Formula; Symmetry; Case; Method; Remark; Volume [Å³/atom]; measured
C23H25NO4; P-1; -; PET-MAD-S 1.6+D3(BJ) (machine-learned potential); -; 9; volume = 9.66 Å³/atom (173 K, diffraction)
tetragonal ordered MgSe0.5S0.5; P-4m2, #115; uniaxial [100] strain of -1%; r²SCAN; -; 24; -
rhombohedral GaInPSb; R3m, #160; uniaxial [11-20] strain of -1.5%; GGA-PBEsol; -; 27; -
orthorhombic CoYSi2; Cmcm, #63; -; SevenNet-0 (machine-learned potential); -; 16; -
hexagonal CoPt2TiGe2; P-6m2, #187; 9 GPa; r²SCAN; doubtful; 14; -
trigonal Yb2H3Br; P-3m1, #164; -; SevenNet-0 (machine-learned potential); -; 15; -
WZ gallium arsenide; -; +1.5% biaxial strain parallel to (11-20); LDA; -; 23; unstrained GaAs (F-43m): volume = 22.59 Å³/atom (diffraction)
Mg4La4BiSb3O2; Amm2; -; GGA-PBEsol; -; 23; -
TiRu3Al5; Imm2; -; SevenNet-l3i5 (machine-learned potential); -; 17; -
L12 Mn3Ge; -; +0.8% biaxial strain parallel to (111); r²SCAN; -; 14; -
Pd2CuAl4; R-3m; -; GGA-PBEsol; -; 15; -
Zr3Te2Se; R32; -; PET-OMat-S (machine-learned potential); -; 23; -
cubic YAgRb2F6; Fm-3m, #225; -; GGA-PBEsol; -; 19; -
TaRh; Pmma; -; PET-OMAD-S (machine-learned potential); -; 15; -
cubic MoCu6O8; Pm-3, #200; uniaxial [110] strain of -2.4%; SevenNet-0 (machine-learned potential); -; 11; -
rhombohedral In2Ag3Cu3; R-3m, #166; +1.5% biaxial strain parallel to (10-10); GGA-PBEsol; -; 16; -
orthorhombic MoHf3C3N; Amm2, #38; -; BEEF-vdW; -; 12; -
trigonal PtSnTiSe6; P312, #149; 4 GPa; SCAN+rVV10; -; 22; -
Cr2Ru3Al; P4/mmm; -; WC; -; 13; -
monoclinic W3Sr2O8; C2/m, #12; -; r²SCAN; -; 13; -
Cu4CdHgCl8; Amm2; -; GGA-PBEsol; -; 23; -
LiAg2Cl3; Cmmm; -; r²SCAN; -; 20; -
orthorhombic ZnPb2CdO4; Imm2, #44; 2.5 GPa; GGA-PBEsol; -; 17; -
Np; Im-3m; -; LDA+SOC; -; 17; Np (Pnma): volume = 19.22 Å³/atom (diffraction)
Ti8Ir; I4/mmm; -; r²SCAN; -; 16; -
NbVAu8Ag2; P4/mmm; -; PET-OMat-S (machine-learned potential); -; 18; -
trigonal TiWS2Se2; P3m1, #156; -; rev-vdW-DF2; -; 20; -
MAX-phase niobium gallium carbide; -; uniaxial [0001] strain of -0.5%; GGA-PBEsol; -; 14; -
monoclinic Al5Cu2Ag2Rh; Cm, #8; -; HSE; -; 16; -
rhombohedral W3Ta2; R-3m, #166; uniaxial [0001] strain of -1.5%; r²SCAN-L; -; 17; -
face-centered cubic silver; -; +1.5% biaxial strain parallel to (110); r²SCAN; -; 18; unstrained Ag (Fm-3m): volume = 17.05 Å³/atom (293 K, diffraction)
rhombohedral CuMg7O8; R-3m, #166; 5 GPa; r²SCAN; -; 9; -